Computed values

According to HSE06, TaAuCo (space group P63/mmc) (remark: doubtful) has a density of states within about 0.2 eV of the Fermi level of 0.719 states/eV per atom.
According to r²SCAN+D3(BJ), chalcostibite CuSbS2 (space group #62) has a lowest optical phonon at the zone centre (negative if imaginary) of 33.30 cm⁻¹.
At the AK13 level, AgSbF6 (space group R-3) (at 12 GPa) shows a mean electronic relative permittivity of 2.423 and a long-wavelength refractive index (mean over directions) of 1.556.
At the LDA level, AgCuHgSiSe4 (space group I-4) shows a lowest optical phonon at the zone centre (negative if imaginary) of 27.40 cm⁻¹.
At the r2SCAN level, Mo4PdSi5 (space group P4/mmm) shows a volume of 13.9 Å³/atom.
According to LDA (VWN), Y3AsTe2 (space group P-3m1) (+0.75% biaxial strain in the (0001) plane) has a density of states within about 0.2 eV of the Fermi level of 0.484 states/eV per atom.
In the lab, PtGe (Pnma) shows a volume of 16.14 Å³/atom (diffraction). At the LDA level, MnP-type PtGe shows a volume of 15.8 Å³/atom.
At the r2SCAN level, Al3Sb2As (space group #8) shows a volume of 27.2 Å³/atom.
According to PET-MAD-S 1.6 (machine-learned potential), TlAgSe2 (space group #166) (remark: without LO-TO splitting) has a highest zone-center phonon of 132 cm-1.
According to PBEsol, Mo4Si2CN (space group #164) has a density of 7.782 g/cm³, a mean distance to the nearest neighbour of 2.236 Å, a lattice constant a of 3.029 Å, a lattice constant c of 12.52 Å and a mean distance from the Mo site to its 3 nearest neighbours of 2.113 Å.
According to rVV10, GaAlSeS (space group #6) has a formation energy of -0.77 eV/atom.
At the PBEsol level, Sc3HfNb2P6 (space group C2/m) shows a formation energy of -1.27 eV/atom.
According to PET-MAD-S 1.6 (machine-learned potential), CdScRbF6 (space group #149) has a volume of 18.8 Å³/atom.
At the PET-OMat-S (machine-learned potential) level, PtWTi2 (space group #225) shows a volume of 15.7 Å³/atom.
According to PBEsol, InIr2Y2 (space group #71) (biaxial ε∥ = -1.5%, (100) plane) has a volume of 20.6 Å³/atom.
In the lab, SnCuRh2 (Fm-3m) shows a volume of 14.51 Å³/atom (diffraction). At the PET-OMat-S (machine-learned potential) level, SnCuRh2 (space group #139) shows a volume of 15.0 Å³/atom.
According to r²SCAN+D3(BJ)+SOC, Nb2TaTe6H3 (space group #8) has a formation energy of -0.52 eV/atom.
According to PBEsol, PbKCsF6 (space group #156) (biaxially strained by -3% in the (0001) plane, cell otherwise fixed) has an energy relative to the unstrained cell of 6.498 meV/atom and a mean in-plane stress, positive in tension of -2.075 GPa.
According to PET-OMat-S (machine-learned potential), MnSi2 (space group #181) has a shear modulus (Hill average) of 33.56 GPa, a Young's modulus (Hill average) of 95.10 GPa, an elastic constant C11 of 318.5 GPa, an elastic constant C12 of 125.9 GPa, an elastic constant C13 of 129.8 GPa and an elastic constant C33 of 309.4 GPa.
Experimentally, Ta2O5 (phase not stated) has a formation enthalpy of -2090 kJ/mol (298 K). At the HSE06 level, Ta2O5 (space group Cmmm) shows a formation energy of -2.94 eV/atom.
According to HSE06, chalcopyrite GaCuS2 (space group #122) has a highest zone-centre vibration of the computed cell of 364.0 cm⁻¹.
At the PBEsol level, Sr2NF (space group #227) shows a static dielectric constant of 25.0.
At the PET-MAD-S 1.6 (machine-learned potential) level, Cu2Zr2GeSiSb2 (space group #115) shows a bulk modulus of 107 GPa.
Experiment gives unstrained InPt3 (Pm-3m) a volume of 15.86 Å³/atom (diffraction). At the r2SCAN level, L12 InPt3 (biaxial ε∥ = -0.8%, (111) plane) shows a volume of 16.0 Å³/atom.